First-principles data

compound & space group & case & functional & remark & result & measured \\
\hline
GaZnAgTe$_3$ & C222$_1$ & - & r2SCAN+rVV10 & - & calculated E$_g$ 0.98 eV & - \\
AuCd3 & P63cm & (10-10) surface & r2SCAN+rVV10 & - & γ$_{surf}$ 0.96 J m-2 & - \\
Al$_3$ScN$_4$ & Cm & Li interstitial (Li$_\text{i}$) & r²SCAN & - & E$_{bind}$ (single Li interstitial) -2.63 eV; insertion voltage V$_{ins}$ (one Li atom added) -2.63 V; Δμ$_{tot}$ of the cell upon incorporation of a single Li atom 0.00 μ_B & - \\
K2Hg3Ge2Se8 & Aea2 & (210) surface & r2SCAN+rVV10 & - & γ$_{surf}$ 0.37 J m-2 & - \\
Ti$_4$Sr$_3$BaO$_{12}$ & Pmm2 & - & HSE06 & - & average volume per atom 12.1 Å^3/atom & - \\
Co$_3$Tm$_2$Si$_5$ & C2/c & - & r²SCAN & - & equilibrium crystal shape (ECS) elongation 1.15; flatness of the equilibrium crystal habit 1.059; area fraction of the dominant facet family in the Wulff shape 20 %; weighted surface energy γ̄ (Wulff shape) 1.76 J m-2; energy of formation for a particle 5 nanometres in size -0.528 eV per atom; ECS sphericity 0.94 & - \\
Al$_4$Ba & I4/mmm & - & PBEsol & - & average vacancy-set energy 1.39 eV & - \\
Ba2Ag2HfSe5 & C2/m & - & DD-RSH-CAM with spin-orbit coupling & - & calculated E$_g$ 1.07 eV & - \\
CaY2O4 & Fd-3m & - & r²SCAN & - & r2SCAN-calculated ε$_{inf}$ 3.47 & - \\
Au$_3$La$_2$Ge & Fmmm & (102) slab & r²SCAN & - & WF 3.47 eV & - \\
CuPd$_2$Sr$_3$ & Pnma & - & r²SCAN & - & minimum anti-site pair energy 0.24 eV & - \\
InPd$_5$As & P4/mmm & - & r²SCAN & - & bulk modulus B$_0$ 161 GPa & - \\
Al$_2$Ni$_3$Ca & P6/mmm & (21$\bar{3}$0) slab, no spin & r2SCAN+rVV10 & - & γ$_{surf}$ 1.92 J m-2 & - \\
zinc oxide & F$\bar{4}$3m & - & HSE06 & - & average volume per atom 11.9 Å^3/atom & ZnO (P63mc): volume 11.90 Å³/atom (293 K, diffraction) \\
Au$_5$AgSi & P4/mmm & - & r²SCAN & - & magnetic moment 0.00 μ_B/atom & - \\
SnZr$_2$Y & P4/mmm & - & r²SCAN & - & largest atomic magnetic moment 0.42 μ_B; magnetisation μ$_{0M}$ 0.00 T; magnitude of the spin polarisation of the Fermi-level density of states 0.00 %; lowest energy among non-FM spin configurations, referenced to FM -9 meV per magnetic atom & - \\
DyVO3 & Pnma & - & r²SCAN & 4f levels left out & calculated E$_g$ 0.25 eV & - \\
Pt$_3$Gd & Pm$\bar{3}$m & - & r²SCAN & - & average volume per atom 17.5 Å^3/atom & volume 17.12 Å³/atom (diffraction) \\
AlGa$_{12}$Y$_4$ & Im$\bar{3}$m & (111) slab & r²SCAN & on (111), N next to Y, H to Ga and Y & dissociation barrier of adsorbed NH$_3$ (r2SCAN) 1.37 eV; NH$_3$ dissociation barrier starting from the gas-phase molecule at the r2SCAN level 0.20 eV; transition-state (TS) energy for NH$_3$ splitting at the r2SCAN level 0.201 eV & - \\
ScBiO$_4$ & C2/c & - & HSE06 & - & E$_f$ -1.91 eV per atom & - \\
Tc3Fe13 & Amm2 & (120) surface & r²SCAN & - & γ$_{surf}$ 2.67 J m-2 & - \\
Hf$_5$Ge$_3$ & P6$_3$/mcm & - & r²SCAN & - & surface energy of the most stable facet and termination 1.47 J m-2; work function Φ for the most stable facet and termination 4.14 eV & - \\
Al$_2$Ti & Cmmm & - & r²SCAN & - & average volume per atom 15.7 Å^3/atom & volume 16.09 Å³/atom (diffraction) \\
CrB-type scandium monosilicide & - & (101) slab & r2SCAN+rVV10 & - & γ$_{surf}$ 1.50 J m-2 & - \\
CoUGe & Pnma & (210) slab & r²SCAN & - & γ$_{surf}$ 1.48 J m-2 & - \\
GaAsSe & Pbam & - & r2SCAN+rVV10 & - & bulk modulus B$_0$ 26 GPa & - \\
Sc$_6$TmLa$_{17}$O$_{36}$ & P1 & (01$\bar{1}$) slab & r²SCAN & may be polar & γ$_{surf}$ 1.14 J m-2 & - \\
Te2O5 & P21 & - & r2SCAN+rVV10 & - & magnetic moment 0.00 μ_B/atom & - \\
Ga$_4$Ti$_3$Hf$_2$ & P2$_1$/c & - & r²SCAN & - & average volume per atom 17.3 Å^3/atom & - \\
Al$_7$CoSi$_8$O$_{28}$ & P1 & (10$\bar{1}$) slab & r²SCAN & may be polar & γ$_{surf}$ 1.09 J m-2 & - \\
CrBi$_8$Ca$_8$K$_7$Cl$_{48}$ & P1 & - & HSEsol & the magnetic order is undecided & largest atomic magnetic moment 4.15 μ_B; magnetisation μ$_{0M}$ 0.03 T & - \\
MgY$_3$O & Pm$\bar{3}$m & - & r2SCAN+rVV10 & - & average volume per atom 22.4 Å^3/atom & - \\